| crystal | symmetry | case | theory | result | experiment |
|---|---|---|---|---|---|
| fluorite-type SrCl$_2$ | - | - | DFT (r2SCAN) | optical dielectric constant 2.77 | electronic permittivity 2.86 (single crystal, 300 K, from classical oscillator fit to measured reflectivity, far-infrared reflectivity) |
| β-GeS2 | P21/c | - | optB88-vdW | mean atomic volume 26.1 Å³/atom | volume 25.78 Å³/atom (diffraction) |
| red bronze KMo3O9 | C2/m | - | DFT-PBE | net magnetic moment μ 0.00 Bohr magnetons per atom | - |
| hcp Co | - | - | revPBE | lattice constant a 2.511 Å; unit-cell parameter c 4.061 Å | a = 2.507, c = 4.072 Å (hcp, 298 K) |
| cubic ZrO$_2$ | Fm$\bar{3}$m | - | optB86b-vdW | Γ-point TO mode frequency 245 1/cm | zone-centre TO phonon 354 cm⁻¹ (fluorite) |
| beta1-Ni$_3$Si | - | - | AM05 | B$_0$ 245 GPa | - |
| KCl | - | - | optB88-vdW | Γ-point TO mode frequency 152 1/cm | zone-centre TO phonon 142 cm⁻¹ (infrared reflectivity oscillator fit) |
| CsGeB$_3$O$_7$ | Pna2$_1$ | r2SCAN-optimized structure | hybrid DFT (HSE06) | calculated minimum direct band gap 6.72 eV | band gap 5.76 eV |
| fluorite-type AuIn$_2$ | - | - | vdW-DF-cx | formation energy per atom -0.21 eV/atom | formation enthalpy -18 kcal/mol (298.15 K) |
| SrB$_4$O$_7$ | Pmn2$_1$ | - | DFT-PBE | mean atomic volume 8.6 Å³/atom | volume 8.42 Å³/atom (diffraction) |
| BaMn$_2$Sb$_2$ | I4/mmm | - | hybrid DFT (HSE06) | calculated minimum direct band gap 1.12 eV | band gap 0.41 eV (tetragonal ThCr2Si2-type, four-probe electrical resistivity) |
| pyrite FeS2 | Pa-3 | - | revTPSS | mean atomic volume 12.9 Å³/atom | volume 13.24 Å³/atom (diffraction) |
| scheelite-type CaMoO$_4$ | - | - | BLYP | calculated minimum direct band gap 3.33 eV | band gap 3.87 eV (powder, optical band gap) |
| tetragonal CaWO$_4$ | - | r2SCAN-optimized structure | r2SCAN with independent particles and r2SCAN's gap, at 589 nm | refractive index n 2.12; n$_{max}$ − n$_{min}$ 0.0530 | refractive index 1.918 (scheelite, at 589 nm), size of the birefringence 0.016 (scheelite, single crystal, at 589 nm) |
| Cs$_2$W$_3$O$_9$(TeO$_3$) | P6$_3$ | - | r2SCAN0 | optical dielectric constant 3.68 | - |
| CoS$_2$ | Pa$\bar{3}$ | - | MS2 | lattice constant a 5.535 Å | a = 5.535 Å (pyrite, powder XRD) |